First-principles data

CaFe2O4-type SrY2O4 by a learned potential, at 300 K with vibrations, on a structure that the potential relaxed and DFT didn't => finite-temperature volume V at 300 K (MLIP, vibrations included) 14.62 Å3/atom [experimental value: volume 14.58 Å³/atom (diffraction)]
B4 Ta1 Y1 [#191] by a learned potential, at 300 K with vibrations, on a structure that the potential relaxed and DFT didn't => finite-temperature volume V at 300 K (MLIP, vibrations included) 10.33 Å3/atom
As24 Cd15 Mn1 P8 Sn16 [#1] by a learned potential, at 300 K with vibrations, on a structure that the potential relaxed and DFT didn't => finite-temperature volume V at 300 K (MLIP, vibrations included) 26.90 Å3/atom
Mo24 Pt1 W7 [#225] by a learned potential, at 300 K with vibrations, on a structure that the potential relaxed and DFT didn't => finite-temperature volume V at 300 K (MLIP, vibrations included) 15.64 Å3/atom